Computed values

| crystal | space group | system | method | average volume per atom [Å³/atom] | measured |
|---|---|---|---|---|---|
| rhombohedral Ga₂PSb | R3m, No. 160 | +2.4% isotropic strain within the (0001) plane | MACE-MPA-0 (machine-learned potential) | 26.0 | - |
| cubic Pb₂AlTaO₆ | Fm3̄m, No. 225 | under an applied pressure of 1.5 GPa | HSE06 | 11.9 | - |
| cubic Y₂CuIn | Fm3̄m, No. 225 | - | HSE06 | 24.4 | - |
| rhombohedral Ga₃AlBN₅ | R3m, No. 160 | - | PBEsol | 10.1 | - |
| tetragonal Al₅P₃As₂ | I4̄m2, No. 119 | - | PET-OMAD-S (machine-learned potential) | 21.4 | - |
| Lu2HfO5 | Cmcm | - | PET-MAD-S 1.6 (machine-learned potential) | 14.8 | - |
| orthorhombic CaAu | Cmcm, No. 63 | - | r²SCAN-L | 25.4 | - |
| hexagonal RhRu₃ | P6₃/mmc, No. 194 | - | r2SCAN | 13.5 | - |
| ScOBr | P4/nmm | - | r2SCAN | 18.7 | ScOBr (Pmmn): volume 20.36 Å³/atom (293 K, diffraction) |
| monoclinic CaTlInBr₄ | Cm, No. 8 | - | r²SCAN+rVV10 | 33.0 | - |
| orthorhombic SiSSe | Ima2, No. 46 | under an applied pressure of 2 GPa | r²SCAN+D3(BJ) | 23.6 | - |
| MoWAl4 | Cmmm | - | r2SCAN | 15.2 | - |